According to r²SCANh, Cs2NaTaSe4 (space group I-42m) has a calculated smallest valence-to-conduction band gap at the same k-point of 2.999 eV.
At the HISS+SOC level, PbZn3Se4 (space group P-43m) shows a calculated smallest valence-to-conduction band gap at the same k-point of 2.208 eV and a directionally averaged hole effective mass (harmonic mean) of 0.530 m₀.
According to HSE06, HgZnSeS (space group Cc) (+2.4% uniaxial strain along [010]) has a calculated smallest valence-to-conduction band gap at the same k-point of 1.145 eV, an energy relative to the unstrained structure of 2.817 meV/atom and a σ (uniaxial, tension positive) of 1.553 GPa.
At the evGW@r²SCAN level, Na2AgCuTe2 (space group P-6m2) shows a calculated smallest valence-to-conduction band gap at the same k-point of 1.281 eV.
At the HSE06 level, Ga3P2Sb (space group I-4m2) (under biaxial strain of +0.8% in the (001) plane) shows a calculated smallest valence-to-conduction band gap at the same k-point of 1.206 eV. When Ga3P2Sb (alloy, F-43m) is measured, the band gap is 1.7 eV (film, spectroscopic ellipsometry).
According to evGW@r²SCAN, InNbO4 (space group F-43m) has a calculated smallest valence-to-conduction band gap at the same k-point of 7.688 eV.
At the mBJ level, CsNaPdH2 (space group I4mm) shows a calculated smallest valence-to-conduction band gap at the same k-point of 1.611 eV.
According to HSE06, CuBiZrS4 (space group Imma) has a calculated smallest valence-to-conduction band gap at the same k-point of 1.178 eV and a directionally averaged hole effective mass (harmonic mean) of 0.332 m₀.